{"formula": "orthorhombic Cs3TaO2S2", "sg": "Imm2", "case": "at a pressure of 0.5 GPa", "xc": "r2SCAN meta-GGA", "calculated smallest valence-to-conduction band gap at the same k-point [eV]": 3.689}
{"formula": "hexagonal CsAgS", "sg": "P63/mmc", "xc": "HSE06 hybrid DFT", "calculated smallest valence-to-conduction band gap at the same k-point [eV]": 1.515}
{"formula": "PtTeSe4", "sg": "C2/m", "xc": "r²SCAN+rVV10", "remark": "doubtful: the gap is so narrow that the bands may be crossed or inverted", "calculated smallest valence-to-conduction band gap at the same k-point [eV]": 0.395}
{"formula": "cubic AlB3N4", "sg": "P-43m", "case": "under uniaxial strain of -3% in the [111] direction", "xc": "CAM-B3LYP", "calculated smallest valence-to-conduction band gap at the same k-point [eV]": 8.155}
{"formula": "monoclinic MgZn5S2Se4", "sg": "Cm", "case": "under uniaxial strain of -1.5% in the [001] direction", "xc": "r2SCAN meta-GGA", "calculated smallest valence-to-conduction band gap at the same k-point [eV]": 2.227}
{"formula": "tetragonal CsCdTlF4", "sg": "I4mm", "case": "lattice fixed to that of CsMgTlF4", "xc": "r2SCAN meta-GGA", "calculated smallest valence-to-conduction band gap at the same k-point [eV]": 4.524}
{"formula": "rhombohedral HfS2 (hafnium disulphide)", "sg": "R-3m", "case": "+1% strain along the [0001] axis, no transverse cell relaxation", "xc": "r²SCAN+D3(BJ)", "calculated smallest valence-to-conduction band gap at the same k-point [eV]": 2.383}
{"formula": "trigonal Rb2SnH6", "sg": "P-3m1", "case": "lattice fixed to that of K2SnH6", "xc": "HSE06 hybrid DFT", "calculated smallest valence-to-conduction band gap at the same k-point [eV]": 2.406}
{"formula": "tetragonal Ga4GeSb2Se", "sg": "I-42m", "xc": "PBEsol0", "calculated smallest valence-to-conduction band gap at the same k-point [eV]": 1.285}
{"formula": "rhombohedral NaGeP", "sg": "R3m", "xc": "TASK", "calculated smallest valence-to-conduction band gap at the same k-point [eV]": 2.550}
{"formula": "Pb2CdSn2S5", "sg": "R-3m", "case": "-1.5% biaxial strain in the (0001) plane", "xc": "HSE06 hybrid DFT", "calculated smallest valence-to-conduction band gap at the same k-point [eV]": 0.682}
{"formula": "monoclinic Al2SSe2", "sg": "Cm", "xc": "HSEsol", "calculated smallest valence-to-conduction band gap at the same k-point [eV]": 2.186}
{"formula": "ZnHfO3", "sg": "R3c", "case": "-0.75% uniaxial strain along [1-100]", "xc": "DFT (PBEsol)", "calculated smallest valence-to-conduction band gap at the same k-point [eV]": 3.536}
{"formula": "rhombohedral NaYS2 (sodium yttrium sulfide)", "sg": "R-3m", "xc": "HSE06 hybrid DFT", "calculated smallest valence-to-conduction band gap at the same k-point [eV]": 4.171}
{"formula": "tetragonal In2Al2P3As", "sg": "P-4m2", "xc": "r2SCAN meta-GGA", "calculated smallest valence-to-conduction band gap at the same k-point [eV]": 1.550}
{"formula": "tetragonal ZnMoO4 (zinc molybdate)", "sg": "I41/a", "case": "at a pressure of 4 GPa", "xc": "TM", "calculated smallest valence-to-conduction band gap at the same k-point [eV]": 1.684, "observed": "ZnMoO4 (wolframite, P2/c) at ambient pressure: band gap 3.22 eV"}
{"formula": "orthorhombic Mg2Cd2ZnTe5", "sg": "Imm2", "xc": "revTPSS", "calculated smallest valence-to-conduction band gap at the same k-point [eV]": 1.546}
{"formula": "zinc blende cadmium(II) sulfide", "sg": "F-43m", "case": "+2% strain along the [001] axis, no transverse cell relaxation", "xc": "HSE06 hybrid DFT", "calculated smallest valence-to-conduction band gap at the same k-point [eV]": 1.834, "observed": "unstrained CdS (cubic, F-43m): band gap 2.41 eV"}
{"formula": "rhombohedral K3SbTe3", "sg": "R3m", "xc": "HSE06 hybrid DFT", "calculated smallest valence-to-conduction band gap at the same k-point [eV]": 1.581}
{"formula": "Mg2CdZnSe4", "sg": "Cm", "xc": "DFT (PBEsol)", "calculated smallest valence-to-conduction band gap at the same k-point [eV]": 1.524}
{"formula": "orthorhombic Al3NP2", "sg": "C222", "xc": "B3PW91", "calculated smallest valence-to-conduction band gap at the same k-point [eV]": 1.516}
{"formula": "cubic TiMnCoSn", "sg": "F-43m", "xc": "HISS", "calculated smallest valence-to-conduction band gap at the same k-point [eV]": 1.877, "isotropic shear modulus μ (Hill approximation) [GPa]": 146.1, "Young's modulus (Voigt–Reuss–Hill average) [GPa]": 355.9, "C11 [GPa]": 393.0, "C12 [GPa]": 119.6, "C44 [GPa]": 152.7}
{"formula": "Cs4Au2SbP", "sg": "Amm2", "xc": "r²SCAN50", "calculated smallest valence-to-conduction band gap at the same k-point [eV]": 3.624}
{"formula": "Ag3PS4", "sg": "Pmn21", "case": "+1% biaxial strain in the (100) plane, other dimensions held", "xc": "HSE06 hybrid DFT", "calculated smallest valence-to-conduction band gap at the same k-point [eV]": 2.205, "observed": "unstrained Ag3PS4 (Pmn21): band gap 2.43 eV (powder, diffuse reflectance)"}